At the SevenNet-0 (machine-learned potential) level, NaAg2 (Fd-3m, #227) (remark: without LO-TO splitting) shows an ω_max(Γ) of 201 cm⁻¹.

At the PET-OMAD-S (machine-learned potential) level, InBSb2 (P-4m2) (remark: without LO-TO splitting) shows an ω_max(Γ) of 490 cm⁻¹.

At the LDA level, Hf2TiC3 (P-3m1, #164) (remark: without LO-TO splitting) shows an ω_max(Γ) of 696 cm⁻¹.

According to PBEsol, GaP (remark: without LO-TO splitting) has an ω_max(Γ) of 357 cm⁻¹. Measurements on GaP (F-43m) find a highest zone-centre phonon of 367.3 cm⁻¹ (zinc blende, 300 K, Raman scattering).

At the MACE-MPA-0 (machine-learned potential) level, WVN2 (P-6m2, #187) (remark: without LO-TO splitting) shows an ω_max(Γ) of 450 cm⁻¹.

At the PBEsol level, delafossite CuGaO2 (+1.2% equibiaxial strain in (0001)) (remark: without LO-TO splitting) shows an ω_max(Γ) of 698 cm⁻¹. As measured, unstrained CuGaO2 (rhombohedral delafossite, R-3m) has a highest zone-centre phonon of 729 cm⁻¹ (Raman spectroscopy).

At the PBEsol level, Na3As-type Li3P (+2% (0001) biaxial strain, out-of-plane dimension fixed) (remark: without LO-TO splitting) shows an ω_max(Γ) of 490 cm⁻¹.

At the PBEsol level, AlBNP (P3m1, #156) (under 2 GPa pressure) (remark: without LO-TO splitting) shows an ω_max(Γ) of 867 cm⁻¹.

According to PBEsol, antifluorite Be2C (remark: without LO-TO splitting) has an ω_max(Γ) of 712 cm⁻¹.

According to PBEsol, α-YC2 (sheared by +2.25% between the [001] and [100] axes) (remark: without LO-TO splitting) has an ω_max(Γ) of 1645 cm⁻¹.

According to WC, AuGa2 (Fm-3m, #225) (under 10 GPa pressure) (remark: without LO-TO splitting) has an ω_max(Γ) of 185 cm⁻¹.

At the PET-OMAD-S (machine-learned potential) level, ordered Hf0.25Zr0.75N (P-6m2, #187) (remark: without LO-TO splitting) shows an ω_max(Γ) of 634 cm⁻¹.

According to PET-OMat-S (machine-learned potential), PtCu3 (Pm-3m) (remark: without LO-TO splitting) has an ω_max(Γ) of 226 cm⁻¹.

At the PET-OMat-S (machine-learned potential) level, Al2NP (Pmc21, #26) (remark: without LO-TO splitting) shows an ω_max(Γ) of 642 cm⁻¹.

According to PBEsol, B2 W0.5Mo0.5 (Pm-3m, #221) (remark: without LO-TO splitting) has an ω_max(Γ) of 189 cm⁻¹.

At the PBEsol level, Al3PSb2 (I-4m2) (+3.38% shear strain between [001] and [100]) (remark: without LO-TO splitting) shows an ω_max(Γ) of 381 cm⁻¹.